Simulation summary

With LDA, we obtain for TiSiO4 (titanium orthosilicate) [Cmmm, No. 65] a cell volume per atom of 8.9 Å^3/atom.
With PET-OMat-S (machine-learned potential), we obtain for Ti4Co5Ni [P4/mmm] a cell volume per atom of 12.7 Å^3/atom.
With PBE, we obtain for NbW2 [Fmmm] (+1.6% biaxial strain in the (001) plane) a cell volume per atom of 16.9 Å^3/atom.
With LDA, we obtain for PbSi4C7 [P-6, No. 174] a cell volume per atom of 13.4 Å^3/atom.
With CHGNet 0.3.0 (machine-learned potential), we obtain for NaO4I [I4_1/a, No. 88] (uniaxial strain ∥ [110]: -2.4%) a cell volume per atom of 14.4 Å^3/atom. Experimentally, unstrained NaO4I (I41/a) has a volume of 14.18 Å³/atom (diffraction).
Calculations on Er2Fe12P7 [P-6, No. 174] with PBE yield a cell volume per atom of 11.9 Å^3/atom.
With PBE, we obtain for Sr2TiPbO6 [I4/m, No. 87] a cell volume per atom of 13.6 Å^3/atom.
Calculations on BaBiO2Cl [Cmcm, No. 63] with LDA yield a cell volume per atom of 20.4 Å^3/atom.
Calculations on Fe6CoPdNi2 [P4mm, No. 99] with PET-OMat-S (machine-learned potential) yield a cell volume per atom of 12.0 Å^3/atom.
Calculations on In7GaP4As4 [Pmm2, No. 25] (ε_biax = -0.8% in the (001) plane) with PET-MAD-S 1.6 (machine-learned potential) yield a cell volume per atom of 26.1 Å^3/atom.
With PBEsol, we obtain for In3PAs2 [Imm2, No. 44] a cell volume per atom of 27.3 Å^3/atom.
With PBE, we obtain for PbSi4C5 [P3m1, No. 156] a cell volume per atom of 11.9 Å^3/atom.